ZrWN2 in R-3m / PBEsol / DOS within ~0.2 eV of E_F 0.461 states/eV per atom / avg. Fermi velocity v_F 6.261 10⁵ m/s
cubic SrTiO3 in Pm-3m, -1% biaxial strain in the (110) plane / PET-OMat-S (machine-learned potential) / cell volume per atom 12.1 Å³/atom [lab value: unstrained SrTiO3 (Pm-3m): volume = 11.85 Å³/atom (diffraction)]
gallium telluride, atomically thin sheet / revTPSS / valence band maximum below the vacuum level 5.38 eV
trigonal B₂NP in #156 / revTPSS / cell volume per atom 8.8 Å³/atom
orthorhombic CoCu₃ in #65 / PBE / magnetization M 0.35 μB per atom
orthorhombic Mo₃WS₈ in #44 / LDA / cell volume per atom 16.9 Å³/atom
orthorhombic GeSi₃O₈ in #47 / PBEsol / softest optical mode frequency at q = 0 (negative if unstable) 192.5 cm-1
tetragonal Ba₂TiZrO₆ in #123, +1% uniaxial strain along [100] / rigid-ion Morse (force field) / cell volume per atom 13.8 Å³/atom
rhombohedral GaAl₃Sb₂As₂ in #160 / PET-OMAD-S (machine-learned potential) / cell volume per atom 25.9 Å³/atom
orthorhombic W₅Mo₂ in #69, +2.25% biaxial strain in the (100) plane / SevenNet-0 (machine-learned potential) / cell volume per atom 16.4 Å³/atom
tetragonal CdMnSeTe in #119, on the lattice of CdZnSeTe / PBE / ⟨d_NN⟩ 2.625 angstrom / mean distance d_avg of the 4 nearest atoms from the Mn site 2.624 angstrom
CrSbO4 in Cmcm / r2SCAN (remark: not the ground state) / cell volume per atom 12.2 Å³/atom
monoclinic NbMo₃S₆Se₂ in #6 / PBE+D3(BJ) / cell volume per atom 18.2 Å³/atom
trigonal tin monophosphide in #164 / LDA / calculated bandgap energy 0.00 eV
monoclinic Ba₂TiOF₆ in #9 / PBEsol / cell volume per atom 15.2 Å³/atom [lab value: volume = 15.49 Å³/atom (diffraction)]
orthorhombic Hf₄ZrC₂N₃ in #44, +3% biaxial strain in the (001) plane / PET-OMat-S (machine-learned potential) / cell volume per atom 12.6 Å³/atom